Computed values

Crystal	Space group	System	Functional	Remark	Result	experiment
Ga<sub>3</sub>Al<sub>5</sub>PAs<sub>7</sub>	R3m	-	DFT-PBEsol	-	hole mass (harmonic mean over directions) 0.203 m_e	-
MgC<sub>2</sub> (magnesium acetylide)	P4<sub>2</sub>/mnm	(110) biaxial strain, ε = +0.75%	DFT-HSE06	-	volume 13 Å³ per atom	-
moganite (silica)	-	ε = +3% along [100], all other strain components zero	DFT-HSE06	-	computed smallest direct gap 7.853 eV	unstrained SiO2 (P42/mnm): optical gap = 8.75 eV (single crystal, 290 K, optical absorption threshold)
Mo3Co4Sn2	P-3m1	+2.25% shear strain between [1-100] and [0001]	DFT-HSE06	-	net moment 0.9 μB per atom	-
GaAl6Sb4As3	R3m	-1.5% biaxial strain in the (0001) plane	revTPSS	-	computed smallest direct gap 0.539 eV	-
zinc-blende gallium antimonide	F-43m	-	optB88-vdW	without LO-TO splitting	top optical phonon 209 cm⁻¹	highest zone-centre phonon = 226 cm⁻¹ (by Raman scattering, on a bulk sample)
HgCdSeTe	P3m1	-	SevenNet-0 (machine-learned potential)	-	lowest optical phonon at the zone centre (negative if imaginary) 19.66 cm⁻¹	-
Zr2V2C3	R3m	-	DFT-r2SCAN	-	energy of formation -0.6 eV per atom	-